Formula & Space group & System & Functional & Remark & Net magnetic moment [μB/atom] & observed \\
\hline
Br$_{5}$CoCs$_{3}$ & I4/mcm & spins ferromagnetic & DFT-PBE & - & 0.33 & - \\
antiperovskite Co$_{4}$N & - & spins ferromagnetic & r²SCAN+rVV10 & - & 1.34 & - \\
W2TiVO8 & Immm & - & DFT-PBE & not the ground state & 0.20 & - \\
Li2Fe3TeO8 & P63mc & at 4.5 GPa & DFT-PBE & doubtful & 0.82 & - \\
Fe3Co2Ni & P4/mmm & -1.2% biaxial strain in the (001) plane & DFT-PBEsol & - & 2.05 & - \\
CaMnSi & P4/nmm & +1.5% uniaxial strain along [001] & DFT-r2SCAN & - & 0.80 & - \\
Ba$_{5}$Co$_{2}$Cr$_{3}$O$_{14}$ & P1 & - & DFT-r2SCAN & - & 0.08 & - \\
Cu2GaVSe4 & I-4 & - & DFT-PBE & - & 0.25 & - \\
CsF$_{4}$Ni & P4/n & - & DFT-r2SCAN & - & 0.17 & - \\
spinel CoO$_{4}$Rh$_{2}$ & - & -1% biaxial strain in the (001) plane & DFT-PBEsol & - & 0.00 & - \\
CoCu & P3m1 & -1.5% biaxial strain in the (0001) plane & WC & - & 0.78 & - \\
NiWO4 & P2/c & +1% uniaxial strain along [100] & LDA+U & not the ground state & 0.33 & - \\
CsF$_{7}$Rb$_{2}$V & P4/mbm & - & PBE+U & - & 0.09 & - \\
BrNNaTi & R3m & - & SCAN & - & 0.25 & - \\
MnNi6Al & P4/mmm & - & DFT-PBE & - & 0.65 & Mn0.5Al0.5Ni3 (alloy, Pm-3m): saturation moment per atom 0.465 μB (Spontaneous magnetisation extrapolated to 0 K) \\
MnFeNiAl & F-43m & - & DFT-PBEsol & - & 1.00 & - \\
CaMnTe2 & C2/m & - & DFT-r2SCAN & - & 0.00 & - \\
KLaO$_{6}$Ru$_{2}$ & P4/mmm & - & DFT-r2SCAN & doubtful & 0.40 & - \\
Ba$_{2}$O$_{6}$RuTa & Fm-3m & - & r²SCAN+rVV10 & - & 0.10 & - \\
double perovskite Ba2CoMoO6 & - & - & RPBE & - & 0.30 & - \\
CoCuFe & P3m1 & - & DFT-PBE & - & 1.28 & - \\
CrPt2CoO4 & P-1 & +1.6% biaxial strain in the (010) plane & DFT-PBEsol & - & 0.00 & - \\
AgLiMn2O4 & Pmm2 & - & DFT-PBE & - & 0.98 & - \\
antiperovskite Mn3AlN & Pm-3m & - & DFT-PBE & - & 0.57 & - \\